Computed values

Compound; Space group; System; Functional; Remark; Result; lab value
Ru2N(11-20); R-3m; 6.8 Å thick layer; GGA-PBEsol; -; N(E) within ~0.2 eV of E_F 1.111 states/eV per atom; -
V2AlC MAX phase(10-10); P6_3/mmc; 7.5 Å thick layer; GGA-PBEsol; -; N(E) within ~0.2 eV of E_F 0.889 states/eV per atom; -
PdAu(10-10); R-3m; 4.1 Å thick layer; revPBE; -; N(E) within ~0.2 eV of E_F 0.940 states/eV per atom; -
fcc Pd(111); -; 11.2 Å thick layer; PW91; -; N(E) within ~0.2 eV of E_F 2.093 states/eV per atom; -
TiPdSi2; P2_1/m; -; MS2; -; N(E) within ~0.2 eV of E_F 0.301 states/eV per atom; -
Cu3Au-type Pt3Zn(111); -; 6.7 Å thick layer; optB88-vdW; -; N(E) within ~0.2 eV of E_F 0.942 states/eV per atom; -
Hf2S; P6_3/mmc; -; GGA-PBE; -; N(E) within ~0.2 eV of E_F 0.415 states/eV per atom; -
TaWSi4(100); Cmmm; 4.6 Å thick layer; vdW-DF-C09; -; N(E) within ~0.2 eV of E_F 0.805 states/eV per atom; -
TiRu2(001); I4_1/amd; 5.9 Å thick layer; GGA-PBEsol; -; N(E) within ~0.2 eV of E_F 1.367 states/eV per atom; -
MnFeGe2; P21; (100) surface, 4.6 Å film; GGA-PBEsol; -; "N(E) within ~0.2 eV of E_F 0.725 states/eV per atom; spin polarisation of the electronic states near the Fermi level -27.66 %; largest on-site spin moment 2.543 μ_B"; -
RbFe2As2(101); I4/mmm; 7.2 Å thick layer; GGA-PBE; -; "N(E) within ~0.2 eV of E_F 0.746 states/eV per atom; spin polarisation of the electronic states near the Fermi level -49.85 %; largest on-site spin moment 2.202 μ_B"; -
FeCoPd(100); I4mm; 4.3 Å thick layer; GGA-PBEsol; -; "N(E) within ~0.2 eV of E_F 0.989 states/eV per atom; spin polarisation of the electronic states near the Fermi level -66.39 %; largest on-site spin moment 2.995 μ_B"; -
RuZr; -; (110) film, about 11 Å thick, with Mo for the outermost Ru; PBE+SOC; -; N(E) within ~0.2 eV of E_F 0.903 states/eV per atom; -
hexagonal close-packed Ni; -; -; vdW-DF-cx; -; "N(E) within ~0.2 eV of E_F 1.972 states/eV per atom; mean magnitude of the group velocity on the Fermi surface 2.006 10⁵ m/s; spin polarisation of the electronic states near the Fermi level -82.87 %; largest on-site spin moment 0.641 μ_B"; Ni (Fm-3m): ordered moment 0.62 μB (for Ni, neutron scattering)
Ni3Al4(001); C2/m; 4.6 Å thick layer; GGA-PBE; -; N(E) within ~0.2 eV of E_F 0.643 states/eV per atom; -
W2Mo3(100); C2/m; 6.5 Å thick layer; LDA; -; N(E) within ~0.2 eV of E_F 1.097 states/eV per atom; -
TaNbC2(11-20); P-6m2; 7.4 Å thick layer; PBEsol+SOC; -; N(E) within ~0.2 eV of E_F 0.532 states/eV per atom; -
CoNi2(100); C2/m; 18.0 Å thick layer; GGA-PBEsol; -; "N(E) within ~0.2 eV of E_F 1.313 states/eV per atom; spin polarisation of the electronic states near the Fermi level -76.12 %; largest on-site spin moment 1.788 μ_B"; -
Si3C(11-20); R3m; 5.1 Å thick layer; LDA; -; N(E) within ~0.2 eV of E_F 0.381 states/eV per atom; -
YTh3; Pm-3m; (111) surface, 11.5 Å film; r2SCAN+D3(BJ); -; N(E) within ~0.2 eV of E_F 1.214 states/eV per atom; -
Ti2SiGe3; P2/c; (001) surface, 6.5 Å film; GGA-PBEsol; -; N(E) within ~0.2 eV of E_F 0.822 states/eV per atom; -
ScPd5I2; I4/mmm; sheet, 2 layers; LDA; -; N(E) within ~0.2 eV of E_F 0.474 states/eV per atom; -
SnMoS4; Cm; 2D form, 1 layer thick; optB86b-vdW; -; N(E) within ~0.2 eV of E_F 0.361 states/eV per atom; -
Ti2Ag; I4/mmm; (001) surface, 6.0 Å film; GGA-PBE; -; N(E) within ~0.2 eV of E_F 2.358 states/eV per atom; -
delafossite PdCoO2(11-20); -; 8.4 Å thick layer; GGA-PBEsol; -; "N(E) within ~0.2 eV of E_F 0.535 states/eV per atom; spin polarisation of the electronic states near the Fermi level -27.96 %; largest on-site spin moment 1.363 μ_B"; -
InGaNSb; P3m1; -; LDA; -; N(E) within ~0.2 eV of E_F 0.217 states/eV per atom; -
Fe3Co(010); Immm; 5.9 Å thick layer; r²SCAN; -; "N(E) within ~0.2 eV of E_F 0.641 states/eV per atom; spin polarisation of the electronic states near the Fermi level -61.08 %; largest on-site spin moment 2.900 μ_B"; -
RuVO4(010); Cmmm; 6.6 Å thick layer; LDA; -; N(E) within ~0.2 eV of E_F 0.691 states/eV per atom; -
Fe(001); Fm-3m; 8.5 Å thick layer; GGA-PBEsol; doubtful; N(E) within ~0.2 eV of E_F 2.257 states/eV per atom; -
NiCu2; Immm; -; r²SCAN; doubtful; N(E) within ~0.2 eV of E_F 0.517 states/eV per atom; -
CaSb2(100); Cmcm; 9.1 Å thick layer; GGA-PBEsol; -; N(E) within ~0.2 eV of E_F 0.452 states/eV per atom; -
face-centered cubic Ir(001); -; 7.7 Å thick layer; GGA-PBE; -; N(E) within ~0.2 eV of E_F 1.442 states/eV per atom; -